[PBEsol] Co [Fm-3m], at 20 GPa: density of states within about 0.2 eV of the Fermi energy = 1.085 states/eV per atom, average band velocity magnitude at EF = 3.882 10⁵ m/s, spin polarization P close to the Fermi level = -68.71 %, maximum local spin moment = 1.638 μB, orientationally averaged unscreened plasma frequency = 7.734 eV, ⟨ρλ⟩ (orientational average) = 4.301 10⁻¹⁶ Ω m²; vs observed: Co (P63/mmc): product of resistivity and mean free path 12.2 10⁻¹⁶ Ω m² (film, by Fuchs' model, Fuchs-Sondheimer fit of resistivity against thickness); Co (P63/mmc) at ambient pressure: plasma energy 3.97 eV (Drude fit by eye to infrared optical constants); Co (cubic close-packed (fcc), nanocrystalline, Fm-3m): ordered moment 1.8 μB (film, 21.6 nm, for Co, 300 K, SQUID magnetometry)
[PET-OMat-S (machine-learned potential)] Co3Pd [P-3m1], -1.5% uniaxial strain along [0001]: energy relative to the unstrained structure = 2.172 meV per atom, uniaxial stress (+ tensile, − compressive) = -3.857 GPa
[optB88-vdW] hafnium nitride chloride [R-3m, no. 166]: lowest Γ-point phonon frequency excluding acoustic modes (imaginary reported as negative) = 105.1 cm⁻¹
[PBE+D3(BJ)] tungsten disulfide [P63/mmc, no. 194], uniaxially strained by -0.75% along [1-100]: lattice parameter along the a axis = 3.137 Å, unit-cell parameter c = 12.14 Å, mass per unit volume = 7.921 g/cc, average nearest-neighbour interatomic distance = 2.402 Å, minimum distance from W to its nearest neighbors = 2.402 Å, longest W bond length in the first coordination shell = 2.407 Å; vs observed: unstrained WS2 (hexagonal, P63/mmc): density 7.5 g/cm³ (298 K); unstrained WS2 (tungstenite, P63/mmc): a = 3.18 Å
[LDA] ordered PbS0.5Se0.5 [P4/nmm, no. 129]: lowest Γ-point phonon frequency excluding acoustic modes (imaginary reported as negative) = 17.06 cm⁻¹
[SevenNet-0 (machine-learned potential)] Ti2NiFeO6 [R3, no. 146], biaxial ε∥ = +2%, (0001) plane: atomic volume = 10.9 Å^3/atom
[PBE] BiAl3O6 [Cm]: atomic volume = 12.1 Å^3/atom
[GFN1-xTB (tight binding)] boron nitride [P-6m2, no. 187]: lowest Γ-point phonon frequency excluding acoustic modes (imaginary reported as negative) = 10.22 cm⁻¹
[PW91] Al4Sb3Bi [P-4m2]: conduction-band effective mass = 0.05 m_0
[MACE-MPA-0 (machine-learned potential)] Zr2TiY [P3m1, no. 156]: lowest Γ-point phonon frequency excluding acoustic modes (imaginary reported as negative) = 22.02 cm⁻¹
[PBE] BeZnS2 [I-42d] (remark: without LO-TO splitting): ω_max(Γ) = 545 cm⁻¹
[PET-OMat-S (machine-learned potential)] MnCaN2 [P63/mmc, no. 194], biaxial ε∥ = +1%, (11-20) plane: energy relative to the unstrained structure = 2.856 meV per atom, direction-averaged in-plane stress σip (positive for tension) = 4.143 GPa
[r2SCAN] ordered InP0.5As0.5 [P-4m2, no. 115], uniaxially strained by +3% along [001]: theoretical VBM–CBM gap = 0.40 eV
[PET-OMat-S (machine-learned potential)] Mo2CrTaN4 [P-6m2, no. 187]: atomic volume = 9.9 Å^3/atom
[r2SCAN] Ti2AlN [P63/mmc], -3% biaxial strain in the (0001) plane: density of states within about 0.2 eV of the Fermi energy = 0.430 states/eV per atom
[LDA] cubic BiRb3: density of states within about 0.2 eV of the Fermi energy = 0.031 states/eV per atom
[r2SCAN] Sb2Al3P2As3 [R3m, no. 160] (remark: doubtful: it includes the strain energy of another functional's geometry): E_f = -0.17 eV atom⁻¹
[PBE] gamma-TaNO, applied [001]–[010] shear of +1.5%: average nearest-neighbour interatomic distance = 1.957 Å, minimum distance from N to its nearest neighbors = 1.921 Å, longest N bond length in the first coordination shell = 2.225 Å
[revPBE+D3(BJ)] K4CdP2 [R-3m], +2% uniaxial strain along [0001]: energy relative to the unstrained structure = 1.544 meV per atom, uniaxial stress (+ tensile, − compressive) = 0.760 GPa
[PBEsol] Sn4InPdAu2 [P2/m, no. 10], biaxial ε∥ = +1.5%, (001) plane: atomic volume = 23.4 Å^3/atom
[RPBE] ordered CdS0.25Se0.25Te0.5 [Pm, no. 6], under 1.5 GPa: harmonic mean of the directional hole effective masses = 0.191 m_0
[MACE-MPA-0+D3(BJ) (machine-learned potential)] cadmium chloride [R-3m, no. 166], applied [0001]–[1-100] shear of +3% (remark: without LO-TO splitting): ω_max(Γ) = 230 cm⁻¹
[PBE] Sn2Zr [Fddd, no. 70]: E_f = -0.43 eV atom⁻¹
[PET-OMat-S (machine-learned potential)] thorium monosilicide [P63/mmc, no. 194], +3% [0001] uniaxial strain, lateral dimensions fixed: lowest Γ-point phonon frequency excluding acoustic modes (imaginary reported as negative) = 67.06 cm⁻¹
[PBEsol] InGaPAs [P3m1], -2.4% biaxial strain in the (0001) plane: atomic volume = 23.1 Å^3/atom
[MACE-MPA-0 (machine-learned potential)] SnGa4O8 [C2/m, no. 12]: bulk modulus = 137 GPa
[rVV10] SnSrBr4 [P4/nmm, no. 129]: lowest Γ-point phonon frequency excluding acoustic modes (imaginary reported as negative) = -38.24 cm⁻¹
[PBE] ScB3P4 [R3m, no. 160], under 3 GPa: atomic volume = 13.6 Å^3/atom
[rev-vdW-DF2] silver gallium oxide [P4/mmm, no. 123]: E_f = -0.82 eV atom⁻¹
[LDA] RuNiCl6 [C2, no. 5]: magnetic moment = 0.00 μB per atom
[MACE-MPA-0 (machine-learned potential)] BiCuO2 [P3m1, no. 156], under 8 GPa: atomic volume = 15.0 Å^3/atom
[PBEsol] Ti3PtSi4 [Pm], -0.8% biaxial strain in the (001) plane: density of states within about 0.2 eV of the Fermi energy = 0.622 states/eV per atom, energy relative to the unstrained structure = 1.210 meV per atom, direction-averaged in-plane stress σip (positive for tension) = -1.560 GPa